| crystal | symmetry | experimental value | method | remark | result |
|---|---|---|---|---|---|
| orthorhombic NaB15 | Imma | a = 5.847, b = 10.298, c = 8.415 Å (diffraction, on the paper's own axes) | DFT-HSE06 | - | lattice constant a 5.828 Å; lattice parameter b 10.246 Å; c lattice constant 8.390 Å |
| BN | F-43m | refractive index = 2.117 (zincblende, nominally at 540-590 nm); BN (hexagonal layered (hBN), P63/mmc): size of the birefringence = 0.9 (single crystal, at 250 nm, optically negative, imaging spectroscopic ellipsometry) | r2SCAN+D3 | of the electrons alone, at long wavelengths | index of refraction (n) 2.11; birefringence 0.000 |
| Be3Al2Si6O18 | P6/mcc | shear modulus = 79.2 GPa (beryl, 298 K, Voigt-Reuss-Hill average), Poisson's ratio = 0.306 (beryl, single crystal, 298 K, sample of density 2.724 g/cm3, Hill average from single-crystal elastic constants, ultrasonic pulse), C11 = 308.5 GPa (hexagonal, single crystal, 298 K), C12 = 128.9 GPa (hexagonal, single crystal, 298 K), C13 = 118.5 GPa (hexagonal, single crystal, 298 K) | optB88-vdW | - | rigidity modulus μ of the isotropic aggregate 73.1 GPa; polycrystalline Young's modulus E 192 GPa; isotropic Poisson ratio ν 0.315; stiffness matrix element C11 292 GPa; stiffness matrix element C12 124 GPa; stiffness matrix element C13 116 GPa |
| orthorhombic YF3 | Pnma | a = 6.367, b = 6.858, c = 4.393 Å (orthorhombic beta-YF3 type, 293 K, Pnma setting, X-ray diffraction, on the paper's own axes) | r2SCANh | - | lattice constant a 6.367 Å; lattice parameter b 6.851 Å; c lattice constant 4.368 Å |
| CsCl-type thallium iodide | - | zone-centre TO phonon = 52 cm⁻¹ (CsCl type) | HSEsol | - | Γ-point TO mode frequency 30.1 1/cm |
| orthorhombic samarium scandate (SmScO3) | Pnma | - | rev-vdW-DF2 | - | bulk elastic modulus 171 GPa |
| rhombohedral bismuth | - | volume = 35.39 Å³/atom (diffraction) | OFR2 | - | mean atomic volume 35 Å³/atom |
| ferroelectric strontium bismuth niobate | - | - | r2SCAN+D4 | - | formation energy -2.5 eV per atom |
| orthorhombic Ba2GdInSe5 | Cmc21 | - | revPBE | - | μ_spin(Gd) 6.89 Bohr magnetons |
| lacunar spinel AlV4S8 | F-43m | - | vdW-DF2 | - | μ_spin(V) 1.11 Bohr magnetons |
| delafossite LaCuO2 | - | - | HSEsol | - | calculated bandgap 3.9 eV |
| bromargyrite (silver bromide) | - | AgBr (phase not stated): smallest direct gap = 4.44 eV (4.2 K, exciton peak plus binding energy, optical absorption) | r2SCAN+D4 | - | calculated Eg^dir 3.27 eV |